Calculated properties

Formula	Space group	Method	Longitudinal sound speed cl [km/s]	Shear wave velocity [km/s]	θ_Debye [K]	experiment
CsCl-type CsBr	Pm-3m	optB86b-vdW	2.61	1.53	149	longitudinal speed of sound 2.478 km/s (CsCl type, single crystal, 298 K, Hill average of single-crystal constants, ultrasonic pulse), transverse speed of sound 1.413 km/s (CsCl type, single crystal, 286 K, Hill average of single-crystal constants, ultrasonic pulse), Debye temperature 145 K (single crystal, calorimetric, specific heat at 1.7-20 K)